First-principles data

Na4SeS [P4/mmm] / DFT-HSE06 (remark: doubtful: it includes the strain energy of another functional's geometry) / ΔE_mix vs. Fm3̄m Na₂Se and Fm3̄m Na₂S: 4.730 meV per atom
AsOBr [P4/nmm] / HSE06+D3(BJ) / calculated lowest direct bandgap: 2.650 eV / reciprocal of the direction-averaged inverse hole effective mass: 0.577 m_0
hexagonal HgInSe [No. 187], same cell size and shape as HgAlSe / DFT-r2SCAN / mean nearest-neighbour (NN) spacing: 2.780 Å / ⟨d⟩ from the In site to its 4 NNs: 2.628 Å
hexagonal CdS, ε_[0001] = +3%, uniaxial / Stillinger-Weber (force field) / mean atomic volume: 25.3 Å^3/atom; vs lab value: unstrained CdS (P63mc): volume = 25.12 Å³/atom (diffraction)
Al4GeHfO10 [Amm2], at 2.5 GPa / DFT-PBEsol / lowest zone-center optical phonon frequency (negative if imaginary): 122.4 cm-1
RbLiCl2 [P4/nmm], +2.4% uniaxial strain along [001], other dimensions held / DFT-PBEsol / static dielectric constant κ: 8.0
monoclinic ZrS₂ [No. 12] / r2SCAN+D3(BJ) / unit cell dimension a: 6.361 Å / b: 3.674 Å / ρ: 3.738 g/cm^3 / mean nearest-neighbour (NN) spacing: 2.563 Å / average nearest-neighbor distance around Zr (CN = 6): 2.563 Å; vs lab value: ZrS2 (C6 (CdI2 type), P-3m1): density = 3.87 g/cm³ (298 K)
ErScO2 [R-3m] / DFT-r2SCAN / net spin moment: 0.69 μ_B/atom
CdHg5S2Se4 [P1], +1% biaxial strain in the (001) plane, other dimensions held / Stillinger-Weber (force field) / lowest zone-center optical phonon frequency (negative if imaginary): 51.37 cm-1
MgHfZn [P4/nmm] / DFT-PBEsol / elastic stiffness coefficient c33: 88.49 GPa / elastic stiffness coefficient c44: 70.22 GPa / polarization-averaged intraband plasma energy: 4.493 eV / Drude plasma frequency for light polarized in the basal plane: 4.883 eV / intraband plasma energy for polarisation parallel to the c axis: 3.587 eV / directionally averaged resistivity–mean free path product: 13.24 10⁻¹⁶ Ω m²
rhombohedral MgBeZn₂S₄ [No. 160] / DFT-PBEsol / elastic stiffness coefficient c13: 45.23 GPa / elastic stiffness coefficient c33: 148.7 GPa / elastic stiffness coefficient c44: 24.15 GPa / Poisson's ratio νH in the Hill approximation: 0.321 / polycrystalline longitudinal elastic wave velocity vl: 5.977 km s⁻¹ / transverse sound velocity vt of the polycrystalline aggregate: 3.072 km s⁻¹
orthorhombic Ta₆NiPt₃ [No. 38] / DFT-r2SCAN / mean atomic volume: 16.5 Å^3/atom
B4 MgSe, under biaxial strain of +1.2% in the (112̄0) plane / DFT-HSE06 / calculated lowest direct bandgap: 3.596 eV; vs lab value: unstrained MgSe (zinc blende, F-43m): band gap = 4.05 eV (300 K)
cubic TiNiCuAl [No. 216] / AM05 / lowest zone-center optical phonon frequency (negative if imaginary): 137.5 cm-1
trigonal Cs₂AgRhCl₆ [No. 164] / DD-RSH-CAM+SOC / calculated VBM–CBM gap: 5.13 eV
monoclinic FeIr₂Rh₂ [No. 8] / DFT (LDA) (remark: not the ground state; doubtful: it includes the strain energy of another functional's geometry) / ΔE_mix vs. I4/m FeIr₄ and I4/m FeRh₄: -17.83 meV per atom
monoclinic CaNb₂O₆ [No. 12] / HSEsol / lowest zone-center optical phonon frequency (negative if imaginary): 148.8 cm-1
fcc Ir [Fm-3m], -0.8% biaxial strain in the (111) plane / DFT-HSE06 / D(E) averaged from about 0.2 eV below to about 0.2 eV above EF: 0.702 states/eV per atom / Fermi-surface average of vF: 9.704 10⁵ m/s
PtCu3 [Pm-3m], +2.4% biaxial strain in the (001) plane / SevenNet-0 (machine-learned potential) (remark: without LO-TO splitting) / highest-frequency Γ mode without LO–TO splitting: 214 cm-1
hcp Zn, relaxed from hcp / HISS / calculated VBM–CBM gap: 0.00 eV; vs lab value: band gap = 0 eV (a metal, no gap)
SrCaTi2SnO8 [Cm] / DFT-HSE06 / mean atomic volume: 13.4 Å^3/atom
tetragonal Pd₃CuZn₂ [No. 123] / MACE-MPA-0 (machine-learned potential) / lowest zone-center optical phonon frequency (negative if imaginary): 90.75 cm-1
Sr2Rh [Fm-3m] / PET-OMat-S (machine-learned potential) (remark: without LO-TO splitting) / highest-frequency Γ mode without LO–TO splitting: 124 cm-1
Hf3Ru2Pd [P4/mmm] / MACE-MPA-0 (machine-learned potential) / GH: 54.16 GPa / Hill-averaged Young's modulus: 146.0 GPa / elastic stiffness coefficient c11: 251.6 GPa / elastic stiffness coefficient c12: 107.8 GPa / elastic stiffness coefficient c13: 132.8 GPa / elastic stiffness coefficient c33: 194.8 GPa
Zr2MoAg [P4/mmm] / DFT-HSE06 (remark: without LO-TO splitting) / highest-frequency Γ mode without LO–TO splitting: 231 cm-1
tetragonal Lu₄CNO₂ [No. 139] / MACE-MPA-0 (machine-learned potential) (remark: without LO-TO splitting) / highest-frequency Γ mode without LO–TO splitting: 492 cm-1
rhombohedral V₃MoO₆ [No. 146] / LDA+U (remark: doubtful) / net spin moment: 0.30 μ_B/atom
tetragonal BaBe₂As₂ [No. 139] / DFT-r2SCAN / me*: 0.50 m_0
orthorhombic PbSnF₄ [No. 38] / DFT-HSE06 (remark: doubtful: it relaxed to a cell whose proportions differ from the given one's by over 8%) / mean atomic volume: 18.8 Å^3/atom
orthorhombic MnFeB₂ [No. 38], under biaxial strain of +1.5% in the (001) plane / DFT-HSE06 / calculated VBM–CBM gap: 0.00 eV
HgSc4Sb4S [R3m] / WC / reciprocal of the direction-averaged inverse hole effective mass: 1.157 m_0
orthorhombic YAuNi [No. 74] / r2SCAN+rVV10 / E_f: -0.51 eV per atom